First-principles data

Compound  Space group  System  Functional  Remark  Result  experiment
ordered PbS0.625Se0.375  P1, No. 1  substitutional Sb on the Pb site (site 3 of 8), substituted fraction x = 1/16  r²SCAN  doubtful: this method may have relaxed the cell to another structure than the given one  computed largest spacing between adjacent energy levels near the Fermi level 0.687 eV  -
AlGaHgS3Se  P1, No. 1  -  DSH  -  computed largest spacing between adjacent energy levels near the Fermi level 3.075 eV; computed ε(lowest unoccupied) − ε(highest occupied) 3.075 eV  -
Sn4TiS5Se5  P3m1, No. 156  substitutional Br on the Se site (site 3 of 5), substituted fraction x = 1/15  HSE06+D3(BJ)  -  computed largest spacing between adjacent energy levels near the Fermi level 0.612 eV; computed ε(lowest unoccupied) − ε(highest occupied) 0.000 eV  -
Na2H4NiSe2O10  P-1, No. 2  -  HSE  -  computed largest spacing between adjacent energy levels near the Fermi level 5.362 eV; computed ε(lowest unoccupied) − ε(highest occupied) 5.362 eV; maximum site-projected spin moment 1.772 Bohr magnetons  -
BaP2O4H4  Ccce  N substituting for O, 1 in 16  r2SCAN0  doubtful  computed largest spacing between adjacent energy levels near the Fermi level 3.928 eV  -
glaserite-type V2YK3O8  -  -  PBE0  -  computed largest spacing between adjacent energy levels near the Fermi level 5.688 eV; computed ε(lowest unoccupied) − ε(highest occupied) 5.688 eV  -
Ga5InP4As2  Cm, No. 8  neutral As antisite on the P site (site 3 of 4), 36 atoms per supercell  HSE  -  computed largest spacing between adjacent energy levels near the Fermi level 1.699 eV; computed ε(lowest unoccupied) − ε(highest occupied) 1.699 eV  -
rock-salt zinc oxide  Fm-3m, No. 225  substitutional Ca on the Zn site, substituted fraction x = 1/27  PBE0-1/3  -  computed largest spacing between adjacent energy levels near the Fermi level 4.442 eV; computed ε(lowest unoccupied) − ε(highest occupied) 4.442 eV  undoped ZnO (wurtzite, P63mc): band gap = 3.2 eV
lead chloride (PbCl2)  Fm-3m, No. 225  -  MS0  -  computed largest spacing between adjacent energy levels near the Fermi level 3.793 eV; computed ε(lowest unoccupied) − ε(highest occupied) 3.793 eV  PbCl2 (orthorhombic, Pnma): band gap = 4.88 eV (298 K)
double perovskite ZrLa2MgO6  -  substitutional Sr on the La site, substituted fraction x = 1/8  r2SCANh  doubtful: the run may have ended in a false, metastable or unconverged electronic or spin state  computed largest spacing between adjacent energy levels near the Fermi level 5.570 eV; computed ε(lowest unoccupied) − ε(highest occupied) 0.000 eV; maximum site-projected spin moment 0.091 Bohr magnetons  -
roquesite (copper indium sulfide)  -  substitutional As on the Cu site, substituted fraction x = 1/8  HSE  -  computed largest spacing between adjacent energy levels near the Fermi level 1.137 eV; computed ε(lowest unoccupied) − ε(highest occupied) 1.137 eV  undoped CuInS2 (chalcopyrite, I-42d): band gap = 1.53 eV
RbAuF6  R-3  neutral F vacancy, 24-atom cell  HSE  -  computed largest spacing between adjacent energy levels near the Fermi level 3.093 eV; computed ε(lowest unoccupied) − ε(highest occupied) 3.093 eV; total magnetization of the cell 1 Bohr magnetons; maximum site-projected spin moment 0.463 Bohr magnetons  -
ZrSiO4  I41/amd  Bi substituting for Si, 1 in 8  DD-r2SCANH  doubtful  computed largest spacing between adjacent energy levels near the Fermi level 2.686 eV  undoped ZrSiO4 (I41/amd): band gap = 7.1 eV (estimate from synchrotron-excited luminescence spectra)
CsK2ScP2O8  P-3m1  Sr substituting for K, 1 in 4  HSE  doubtful: the moment doesn't fit the electron count, so bands are partly filled on this k-mesh  computed largest spacing between adjacent energy levels near the Fermi level 5.551 eV; computed ε(lowest unoccupied) − ε(highest occupied) 0.000 eV; total magnetization of the cell 0.799 Bohr magnetons; maximum site-projected spin moment 0.433 Bohr magnetons  -
InHS  P-1, No. 2  substitutional As on the S site, substituted fraction x = 1/8  DD-PBE0  -  computed largest spacing between adjacent energy levels near the Fermi level 1.109 eV; computed ε(lowest unoccupied) − ε(highest occupied) 1.054 eV; total magnetization of the cell 1 Bohr magnetons; maximum site-projected spin moment 0.333 Bohr magnetons  -
ordered W0.25Mo0.75S0.75Te1.25  Pm, No. 6  neutral S antisite on the Te site (site 2 of 5), 24 atoms per supercell  r2SCAN0  -  computed largest spacing between adjacent energy levels near the Fermi level 1.443 eV; computed ε(lowest unoccupied) − ε(highest occupied) 1.443 eV  -
hexagonal yttrium indium oxide  P63cm, No. 185  substitutional Cd on the Y site (site 2 of 2), substituted fraction x = 1/6  HSE  -  computed largest spacing between adjacent energy levels near the Fermi level 2.805 eV; computed ε(lowest unoccupied) − ε(highest occupied) 0.000 eV; total magnetization of the cell 1 Bohr magnetons; maximum site-projected spin moment 0.138 Bohr magnetons  undoped YInO3 (P63cm): band gap = 3.8 eV (powder, diffuse reflectance edge)
Ca4PAsBr2  P2/m, No. 10  substitutional Se on the Br site (site 2 of 2), substituted fraction x = 1/8  GGA-PBEsol  -  computed largest spacing between adjacent energy levels near the Fermi level 1.158 eV; computed ε(lowest unoccupied) − ε(highest occupied) 0.000 eV  -
ordered MgBr0.5I1.5  Pm, No. 6  -  HSE12  -  computed largest spacing between adjacent energy levels near the Fermi level 4.821 eV; computed ε(lowest unoccupied) − ε(highest occupied) 4.821 eV  -
B7P4AsSb2  Cm, No. 8  -  r2SCAN+D3(BJ)  -  computed largest spacing between adjacent energy levels near the Fermi level 0.877 eV; computed ε(lowest unoccupied) − ε(highest occupied) 0.877 eV  -
Ge4Se3Te  Pm  -  GW (G0W0@r2SCAN)  -  computed largest spacing between adjacent energy levels near the Fermi level 0.985 eV; computed ε(lowest unoccupied) − ε(highest occupied) 0.985 eV  -
Au3Rb2Fr  P4/mmm, No. 123  -  HSE  -  computed largest spacing between adjacent energy levels near the Fermi level 0.576 eV; computed ε(lowest unoccupied) − ε(highest occupied) 0.576 eV  -
CdTlF2Cl  P4mm, No. 99  neutral Cd vacancy, 30 atoms per supercell  vdW-DF2  -  computed largest spacing between adjacent energy levels near the Fermi level 1.514 eV; computed ε(lowest unoccupied) − ε(highest occupied) 1.514 eV  -
mercury selenide (HgSe)  -  2D sheet  r2SCAN+rVV10  -  computed largest spacing between adjacent energy levels near the Fermi level 1.278 eV; computed ε(lowest unoccupied) − ε(highest occupied) 1.278 eV  -